First-principles data

We ran PBE with spin-orbit coupling, by independent particles and with the shift to HSE06's gap, at long wavelengths on NaAgAs$_{2}$S$_{4}$ [#1] (gap: HSE06, wavelength: 589, thickness: 500) and found that its index of refraction n(λ → ∞) at the independent-particle level with spin-orbit effects is 2.94 and its long-wavelength birefringence in the independent-particle approximation with spin-orbit coupling is 0.732.
When LuCuS$_{2}$ [#156] is calculated with DFT-r2SCAN, the V/N is 19.4 Å³/atom. When LuCuS2 (Pnma) is measured, the volume is 20.06 Å³/atom (diffraction).
We ran DFT-HSE06 on Ba$_{3}$Ti$_{3}$O$_{6}$(BO$_{3}$)$_{2}$ [#157] and found that its calculated band gap is 4.15 eV.
We ran HSE06+D3 on MoSeS [#186] and found that its enthalpy of formation is -0.85 eV/atom.
When CaSiH [#63] is calculated with DFT-r2SCAN, the spin polarization of the current (negative for minority spin) is 0.0 %.
We ran DFT-r2SCAN on Hf$_{4}$ZrS$_{3}$ [#187] and found that its D$_{calc}$ is 9.84 g/cc, its E$_{coh}$ per atom is 6.34 eV/atom and its Fermi-level density of states is 0.391 per eV per atom.
When SrNiZnSi$_{2}$ [#119] is calculated with DFT-PBEsol, the V/N is 16.9 Å³/atom.
When RbTlSb$_{2}$Te$_{4}$ [#166] is calculated with derived from perturbation theory for the dielectric response (r2SCAN), the largest principal refractive index is 4.61 and the average Born effective charge of Sb is 6.15 e.
We ran DD-r2SCANH with spin-orbit coupling on rhombohedral AuCs3Te2 [R-3c, no. 167] and found that its minimum direct energy gap less the fundamental gap with the dielectric-dependent hybrid DD-r²SCANH is 0.00 eV.
We ran DFT-r2SCAN on MoTe$_{2}$O$_{7}$ [#14] and found that its V/N is 15.0 Å³/atom. When it is measured, the volume is 14.65 Å³/atom (diffraction).
We ran DFT-HSE06 on chalcopyrite CdSiAs$_{2}$ and found that its calculated band gap is 1.43 eV. Experiment gives it a band gap of 1.55 eV.
We ran DD-r2SCANH with spin-orbit coupling on CaFe2O4-type SrY$_{2}$O$_{4}$ and found that its minimum direct energy gap less the fundamental gap with the dielectric-dependent hybrid DD-r²SCANH is 0.00 eV.